First-principles data

At the PBE level, InGaO3 (space group R32, #155) ((11-20) in-plane biaxial strain of -0.5%) shows a V/N of 12 Å³ per atom. In experiments on unstrained InGaO3 (P63/mmc), the volume is 11.42 Å³/atom (diffraction).
According to PBE, ordered Na0.5Li0.5ScS2 (space group P4/mmm, #123) has a density of 2.799 g/cm³, an average nearest-neighbor distance of 2.561 Å, a unit cell dimension a of 5.360 Å, a unit-cell parameter c of 5.123 Å and an average nearest-neighbor distance at the 6-coordinate S site of 2.640 Å.
According to GFN1-xTB (tight binding), rock-salt titanium nitride (space group Fm-3m, #225) ([110], [001] shear strain component = +5.4%) has a total energy per atom referenced to zero strain of 8.802 meV atom⁻¹ and a shear stress component of 5.608 GPa.
At the PET-OMAD-S (machine-learned potential) level, ordered PbSe0.25S0.25Te0.5 (space group P4/mmm, #123) shows a V/N of 31 Å³ per atom.
At the PET-MAD-S 1.6 (machine-learned potential) level, Cd2PbP2 (space group P-4m2, #115) (cell parameters taken from Mg2PbP2) shows a bulk elastic modulus of 75 GPa.
At the AM05 level, Pb3SnTe4 (space group P4/mmm, #123) ((001) in-plane biaxial strain of +1.2%) shows a V/N of 34 Å³ per atom.
According to EAM (force field), CoCuAl2 (space group R3m) (+2% biaxial strain in the (10-10) plane) has a total energy per atom referenced to zero strain of 4.654 meV atom⁻¹ and a mean biaxial stress (tension positive) of 2.551 GPa.
According to PET-OMat-S+D3(BJ) (machine-learned potential), corundum-type indium oxide (space group R-3c, #167) ((11-20) in-plane biaxial strain of +2%) has a total energy per atom referenced to zero strain of 6.992 meV atom⁻¹ and a mean biaxial stress (tension positive) of 4.179 GPa.
At the r2SCAN+rVV10 level, LaFeTe3 (space group Pm-3m, #221) shows a V/N of 29 Å³ per atom.
At the PBEsol level, cuprite (cuprous oxide) ((001) in-plane biaxial strain of +1.6%) shows a density of 6.180 g/cm³, an average nearest-neighbor distance of 1.842 Å, a shortest Cu–X distance (X in the first shell) of 1.842 Å, a longest Cu bond length in the first coordination shell of 1.842 Å and a lattice strain Δd/d0 of the (001) planes of -2.872 %. In the lab, unstrained Cu2O (cuprite, Pn-3m) shows a density of 6.1047 g/cm³ (X-ray).
According to PBE0@PBE, K4SnS4 (space group P-43m, #215) ((001) in-plane biaxial strain of -0.75%) has a calculated smallest direct gap of 3.616 eV.
According to MACE-MPA-0 (machine-learned potential), KLaSn2O6 (space group P4/mmm, #123) has a V/N of 14 Å³ per atom.
At the vdW-DF level, anatase hafnium oxide (ε_biax = +1% in the (001) plane, all other strains zero) (remark: doubtful) shows a direction-averaged hole mass mh (harmonic mean) of 1.905 m_0.
According to PBEsol, PbSiGe2 (space group P3m1, #156) has an electronic density of states near the Fermi level (within about 0.2 eV) of 0.144 states/eV per atom and a Fermi-surface average of vF of 4.098 10⁵ m/s.
At the WC level, ordered Cd0.5Zn0.5O (space group P3m1, #156) (under uniaxial strain of -3% in the [0001] direction) shows a total energy per atom referenced to zero strain of 3.396 meV atom⁻¹ and a uniaxial stress (tension positive) of -2.501 GPa.
According to PBEsol, Ca2TiPtO6 (space group C2/m, #12) has a unit cell dimension a of 9.886 Å, a b-axis lattice constant of 3.055 Å, a unit-cell parameter c of 7.348 Å, a density of 6.273 g/cm³, an average nearest-neighbor distance of 2.047 Å and a lattice angle β of the conventional cell of 90.93 °.
At the r2SCAN level, Ag4AuCuSn2 (space group Amm2, #38) shows an electronic density of states near the Fermi level (within about 0.2 eV) of 0.262 states/eV per atom.
According to MACE-MPA-0 (machine-learned potential), Fe5Pt3 (space group Im-3m, #229) (remark: without LO-TO splitting) has a highest Γ-point phonon frequency of 248 cm^-1.
According to PBE, zinc selenide (space group P6_3mc, #186) (cell parameters taken from ZnS) has a bulk elastic modulus of 110 GPa. Experimentally, unstrained ZnSe (zincblende, F-43m) has a bulk modulus of 62.4 GPa.
According to PBE, ordered InGa0.5Al0.5O3 (space group Cm, #8) (ε_biax = +1% in the (100) plane, all other strains zero) has a me* of 0.22 m_0.
At the AM05 level, WHfO4 (space group Cmmm) shows an electronic density of states near the Fermi level (within about 0.2 eV) of 0.737 states/eV per atom.
According to PBEsol, LiCu2F5 (space group Cmcm, #63) has a total magnetic moment per atom of 0.2 μ_B/atom.
At the r2SCAN+D3(BJ) level, ordered Hf0.25Ti0.75S2 (space group Cm, #8) shows a me* of 0.91 m_0.
According to PET-OMat-S (machine-learned potential), Ga2AlAs2Sb (space group P3m1) (remark: without LO-TO splitting) has a highest Γ-point phonon frequency of 320 cm^-1.